Computed values

Within DFT-r2SCAN, CrAgSe2 (#160) (remark: without LO-TO splitting) is found to have a highest phonon wavenumber at q = 0 (without LO–TO splitting) of 266 cm⁻¹. In the lab, it shows a highest zone-centre phonon of 263.7 cm⁻¹ (single crystal, in the basal plane, 14 K, infrared reflectivity). Within DFT-r2SCAN, CaPO3 (#14) (remark: without LO-TO splitting) is found to have a highest phonon wavenumber at q = 0 (without LO–TO splitting) of 1125 cm⁻¹. RhScSi2 (#62) was studied in DFT-r2SCAN (remark: without LO-TO splitting), where its highest phonon wavenumber at q = 0 (without LO–TO splitting) equals 419 cm⁻¹. Within DFT-r2SCAN, MgBaAsF (#129) (remark: without LO-TO splitting) is found to have a highest phonon wavenumber at q = 0 (without LO–TO splitting) of 322 cm⁻¹. Within DFT-r2SCAN, ordered Mg2Ge0.5Si0.5 (#123) (remark: without LO-TO splitting) is found to have a highest phonon wavenumber at q = 0 (without LO–TO splitting) of 344 cm⁻¹. Within DFT-r2SCAN, ZnNi2La2 (#71) (remark: without LO-TO splitting) is found to have a highest phonon wavenumber at q = 0 (without LO–TO splitting) of 179 cm⁻¹. TiZrCa2Si2O10 (#2) was studied in DFT-r2SCAN (remark: without LO-TO splitting), where its highest phonon wavenumber at q = 0 (without LO–TO splitting) equals 986 cm⁻¹. Within DFT-r2SCAN, AlH3 (R-3c) (remark: without LO-TO splitting) is found to have a highest phonon wavenumber at q = 0 (without LO–TO splitting) of 2069 cm⁻¹. Within DFT-r2SCAN, RuO(SO4) (C2/c) (remark: without LO-TO splitting) is found to have a highest phonon wavenumber at q = 0 (without LO–TO splitting) of 1138 cm⁻¹. Within DFT-r2SCAN, Y3LiSi2O8F2 (#15) (remark: without LO-TO splitting) is found to have a highest phonon wavenumber at q = 0 (without LO–TO splitting) of 989 cm⁻¹. olivine-type CoLiPO4 was studied in r2SCAN+U (remark: without LO-TO splitting), where its highest phonon wavenumber at q = 0 (without LO–TO splitting) equals 1133 cm⁻¹. Within DFT-r2SCAN, Y2VO8As (#119) (remark: without LO-TO splitting) is found to have a highest phonon wavenumber at q = 0 (without LO–TO splitting) of 912 cm⁻¹. MgTe2O5 (#60) was studied in DFT-r2SCAN (remark: without LO-TO splitting), where its highest phonon wavenumber at q = 0 (without LO–TO splitting) equals 816 cm⁻¹. Within DFT-r2SCAN, Nb2ZnBa3O9 (#164) (remark: without LO-TO splitting) is found to have a highest phonon wavenumber at q = 0 (without LO–TO splitting) of 785 cm⁻¹. When it is measured, the highest zone-centre phonon is 783.7 cm⁻¹ (powder, 295 K, Raman). Within DFT-r2SCAN, β-CdC2O4 (remark: without LO-TO splitting) is found to have a highest phonon wavenumber at q = 0 (without LO–TO splitting) of 1627 cm⁻¹. MgHgSe2 (I-42d) was studied in r2SCAN+rVV10 (remark: without LO-TO splitting), where its highest phonon wavenumber at q = 0 (without LO–TO splitting) equals 295 cm⁻¹. Within DFT-r2SCAN, Cr4MnZnS8 (#216) (remark: without LO-TO splitting) is found to have a highest phonon wavenumber at q = 0 (without LO–TO splitting) of 385 cm⁻¹. Within r2SCAN+rVV10, CrKP2Se7 (#5) (remark: has imaginary modes; without LO-TO splitting) is found to have a highest phonon wavenumber at q = 0 (without LO–TO splitting) of 462 cm⁻¹. CaSiP2 (#92) was studied in DFT-r2SCAN (remark: without LO-TO splitting), where its highest phonon wavenumber at q = 0 (without LO–TO splitting) equals 519 cm⁻¹. Ba2PO4I (#14) was studied in DFT-r2SCAN (remark: without LO-TO splitting), where its highest phonon wavenumber at q = 0 (without LO–TO splitting) equals 1096 cm⁻¹. Within r2SCAN+rVV10, CdAg2SiTe3S (#8) (remark: without LO-TO splitting) is found to have a highest phonon wavenumber at q = 0 (without LO–TO splitting) of 462 cm⁻¹. SrAgF6 (P-1) was studied in DFT-r2SCAN (remark: without LO-TO splitting), where its highest phonon wavenumber at q = 0 (without LO–TO splitting) equals 575 cm⁻¹. Within DFT-r2SCAN, Ni21Ta2B6 (#225) (remark: without LO-TO splitting) is found to have a highest phonon wavenumber at q = 0 (without LO–TO splitting) of 580 cm⁻¹. Within r2SCAN+rVV10, BiGaAl2Se6 (C2/c) (remark: without LO-TO splitting) is found to have a highest phonon wavenumber at q = 0 (without LO–TO splitting) of 445 cm⁻¹. NbTaSnO6 (#8) was studied in r2SCAN+rVV10 (remark: has imaginary modes; without LO-TO splitting), where its highest phonon wavenumber at q = 0 (without LO–TO splitting) equals 836 cm⁻¹. MoCuO4 (#2) was studied in DFT-r2SCAN (remark: without LO-TO splitting), where its highest phonon wavenumber at q = 0 (without LO–TO splitting) equals 926 cm⁻¹. TcPbO3 (#227) was studied in DFT-r2SCAN (remark: without LO-TO splitting), where its highest phonon wavenumber at q = 0 (without LO–TO splitting) equals 673 cm⁻¹. PdYAs (#62) was studied in DFT-r2SCAN (remark: without LO-TO splitting), where its highest phonon wavenumber at q = 0 (without LO–TO splitting) equals 215 cm⁻¹. MnSr4F10 (#87) was studied in r2SCAN+U (remark: without LO-TO splitting), where its highest phonon wavenumber at q = 0 (without LO–TO splitting) equals 359 cm⁻¹. Sc2CrVO6 (R3) was studied in PBEsol+U (remark: without LO-TO splitting), where its highest phonon wavenumber at q = 0 (without LO–TO splitting) equals 647 cm⁻¹. Within DFT-r2SCAN, Sr2YMnS5 (Cmc21) (remark: without LO-TO splitting) is found to have a highest phonon wavenumber at q = 0 (without LO–TO splitting) of 373 cm⁻¹. Within DFT-r2SCAN, Ba2ZnTeO6 (Fm-3m) (remark: without LO-TO splitting) is found to have a highest phonon wavenumber at q = 0 (without LO–TO splitting) of 697 cm⁻¹.